DFT results

Task: estimate the PET-MAD-S 1.6 (machine-learned potential) result for AuSb2 (Pa-3).
Answer: lowest zone-center optical phonon frequency (negative if imaginary) 39.83 1/cm

Q: What does PBEsol give for MnFe2 (C2/m) (-2.4% isotropic strain within the (010) plane)?
A: The volume is 10.1 Å³ per atom.

Q: What does SevenNet-0 (machine-learned potential) give for CuAgInGaO4 (P3m1)?
A: The C44 is 13.29 GPa.

Task: estimate the PBE result for TiWO5 (Pmn21).
Answer: lattice parameter a 3.802 Å, lattice parameter b 3.940 Å, unit cell dimension c 12.65 Å, ρ 5.462 g/cm^3, avg. NN distance r_NN 1.807 Å and d_min(W–first shell) 1.758 Å

Q: What does r2SCAN give for Mg2SnSiO6 (R3)?
A: The polycrystalline shear modulus in the Voigt-Reuss-Hill approximation is 102.9 GPa, the Hill-averaged Young's modulus is 258.5 GPa, the C11 is 373.9 GPa, the C12 is 142.7 GPa and the C13 is 76.86 GPa.

In experiments on InSb (F-43m), the shear modulus is 23 GPa (isotropic average), the Young's modulus is 61.9 GPa (zincblende, isotropic polycrystal average), the C11 is 67.2 GPa (ZnS type, single crystal, adiabatic), the C12 is 36.7 GPa (single crystal, 298 K, adiabatic), the C44 is 30.2 GPa (cubic, single crystal, 298 K) and the Poisson's ratio is 0.298 (isotropic average of measured elastic constants).
Task: estimate the PET-OMat-S+D3(BJ) (machine-learned potential) result for zinc-blende InSb (F-43m).
Answer: polycrystalline shear modulus in the Voigt-Reuss-Hill approximation 12.33 GPa, Hill-averaged Young's modulus 33.46 GPa, C11 47.74 GPa, C12 34.47 GPa, C44 18.65 GPa and Hill-averaged Poisson ratio 0.357

Task: estimate the LDA result for WSTe (P-6m2) (remark: doubtful: the gap is so narrow that the bands may be crossed or inverted).
Answer: calculated E_g 0.04 eV

Task: estimate the PET-MAD-S 1.6 (machine-learned potential) result for Mg2Cu5 (I4/mmm) (-1.5% isotropic strain within the (001) plane).
Answer: volume 13.4 Å³ per atom

In experiments on Sc2O3 (Ia-3), the volume is 11.89 Å³/atom (296 K, diffraction).
Q: What does MACE-MPA-0 (machine-learned potential) give for Sc2O3 (Fdd2)?
A: The volume is 11.3 Å³ per atom.

Task: estimate the optB88-vdW result for ZnSnS2 (P4mm).
Answer: volume 23.9 Å³ per atom

Task: estimate the PBEsol result for MgPtTiO4 (Imma) (+2% strain applied along the [001] axis).
Answer: volume 11.9 Å³ per atom

Q: What does PBEsol give for delafossite ScCuO2 (R-3m) (under 1.5 GPa)?
A: The electron effective mass m* is 0.64 m_0.